First-principles data

rev-vdW-DF2 run on Pb2SSe (R-3m, rhombohedral), (11-20) face, 4.3 Å film finished: ionization potential = 4.80 eV
PBE0@PBE run on cubic BN, (1 1 0) face, 5.1 Å film finished: ionization potential = 7.79 eV
PBE+D3(BJ) run on Bi2Te3 (R-3m, rhombohedral), free-standing 2D crystal, 1 layer finished: ionization potential = 5.36 eV [observed: Bi2Te3 (R-3m): ionisation energy 5.3 eV (photoemission threshold)]
DFT-r2SCAN run on S2Sb2SnTe2 (R-3m, rhombohedral), (10-11) face, 10.6 Å film finished: ionization potential = 4.44 eV
PBE+D3(BJ) run on Mo2S6W (Cm, monoclinic), free-standing 2D crystal, 1 layer finished: ionization potential = 5.82 eV
DFT-PBEsol run on tetragonal HfO2, (1 0 0) face, 8.9 Å film finished: ionization potential = 5.11 eV
r2SCAN+rVV10 run on rhombohedral Sb2Se3 (R-3m, rhombohedral), free-standing 2D crystal, 3 layers finished: ionization potential = 5.28 eV [observed: Sb2Se3 (orthorhombic, Pbnm setting, Pnma): ionisation energy 5.13 eV ((100) face, XPS valence band edge and secondary electron cut-off)]
HSE06@PBE run on 2H-WTe2 (P63/mmc), sheet, 3 layers finished: ionization potential = 4.74 eV
DFT-r2SCAN run on alpha-cristobalite-like CO2, (0 0 1) face, 7.0 Å film finished: ionization potential = 9.57 eV
DFT-PBEsol run on Al6C3S2Se (P31m, trigonal), (10-10) face, 15.5 Å film finished: ionization potential = 4.74 eV
DFT-r2SCAN run on Cd3MgO4 (Amm2, orthorhombic), (0 1 0) face, 12.9 Å film finished: ionization potential = 5.58 eV
rVV10 run on MgO6Sn5 (Pmm2, orthorhombic), free-standing 2D crystal, 1 layer (remark: doubtful: it relaxed to a cell whose proportions differ from the given one's by over 8%) finished: ionization potential = 5.47 eV
r2SCAN+D3(BJ)-ATM run on F6RbSb (R-3, rhombohedral), (11-20) face, 15.5 Å film finished: ionization potential = 10.19 eV
PBE0@PBE run on zinc-blende CdS (F-43m, cubic), (1 1 0) face, 10.5 Å film finished: ionization potential = 7.00 eV [observed: CdS (phase not stated): ionisation energy 6.7 eV (single crystal, (110) face, 1x1 surface)]
r2SCAN+D3(BJ) run on sinoite (N2OSi2), (0 1 0) face, 5.5 Å film finished: ionization potential = 6.56 eV
DFT-PBE run on 1T-PtSe2 (P-3m1), sheet, 2 layers finished: ionization potential = 4.80 eV
DFT (LDA) run on N4Si3, slab cut parallel to the (0001) plane, about 7 Å thick, with As for the outermost N finished: ionization potential = 5.52 eV
DFT-HSE06 run on O2Ti, slab cut parallel to the (001) plane, about 9 Å thick, with Se for the outermost O finished: ionization potential = 7.33 eV
DFT (LDA) run on PbBr2 (R-3m), sheet, 1 layer finished: ionization potential = 7.25 eV
DFT-HSE06 run on AgCl2Cu (P3m1, trigonal), (11-20) face, 5.9 Å film finished: ionization potential = 6.78 eV
DFT-r2SCAN run on CdGeO3 (R-3c, rhombohedral), (11-20) face, 7.9 Å film finished: ionization potential = 6.79 eV
rev-vdW-DF2 run on HfSe8TiZr2 (P2/m, monoclinic), free-standing 2D crystal, 2 layers finished: ionization potential = 5.55 eV
DFT-HSE06 run on Cl6Cs2Ti (Fm-3m, cubic), (1 1 1) face, 11.8 Å film finished: ionization potential = 7.57 eV
DFT (LDA) run on low cristobalite (O2Si), (1 0 0) face, 7.6 Å film finished: ionization potential = 8.14 eV [observed: O2Si (amorphous): ionisation energy 9.4 eV]